Simulation summary

- ZrRuRhZn (space group Pmmm): r²SCAN a-axis length 3.348 angstrom, b-axis length 4.251 angstrom, lattice parameter c 4.270 angstrom, mass density 9.853 g/cm³, average nearest-neighbour interatomic distance 2.705 angstrom
- HgCN2 (space group No. 14), biaxial ε_∥ = +1.5%, (010) plane: r2SCAN+rVV10 a-axis length 5.569 angstrom, b-axis length 6.913 angstrom, lattice parameter c 6.825 angstrom, mass density 6.533 g/cm³, average nearest-neighbour interatomic distance 1.434 angstrom, minimum distance from C to its nearest neighbors 1.186 angstrom; vs lab value: HgCN2 (P21/c): a = 5.552 Å (diffraction by Liu et al., on the paper's own axes)
- CdZn3W4O16 (space group P2): GGA-PBEsol a-axis length 6.800 angstrom, b-axis length 5.775 angstrom, lattice parameter c 6.913 angstrom, mass density 7.958 g/cm³, average nearest-neighbour interatomic distance 1.878 angstrom, angle β between the conventional lattice vectors a and c 92.48 °
- Cu2SnBr6 (space group No. 148), at 2 gigapascals: HSE06+D3 a-axis length 6.597 angstrom, lattice parameter c 18.25 angstrom, mass density 5.254 g/cm³, average nearest-neighbour interatomic distance 2.397 angstrom, minimum distance from Sn to its nearest neighbors 2.614 angstrom, distance from Sn to its farthest first-shell neighbor 2.614 angstrom
- KAlO2 (space group No. 33): r²SCAN a-axis length 5.503 angstrom, b-axis length 7.711 angstrom, lattice parameter c 5.480 angstrom, mass density 2.802 g/cm³, average nearest-neighbour interatomic distance 1.998 angstrom
- Ba3Zr2PbO9 (space group P-3m1): r²SCAN a-axis length 5.980 angstrom, lattice parameter c 7.326 angstrom, mass density 6.921 g/cm³, average nearest-neighbour interatomic distance 2.274 angstrom, minimum distance from O to its nearest neighbors 2.087 angstrom, distance from O to its farthest first-shell neighbor 2.157 angstrom
- V2W (space group No. 164): r²SCAN a-axis length 4.259 angstrom, lattice parameter c 2.700 angstrom, mass density 11.19 g/cm³, average nearest-neighbour interatomic distance 2.611 angstrom
- GeSn2 (space group P3m1): r²SCAN a-axis length 4.447 angstrom, lattice parameter c 21.84 angstrom, mass density 5.506 g/cm³, average nearest-neighbour interatomic distance 2.683 angstrom, minimum distance from Sn to its nearest neighbors 2.651 angstrom, distance from Sn to its farthest first-shell neighbor 2.839 angstrom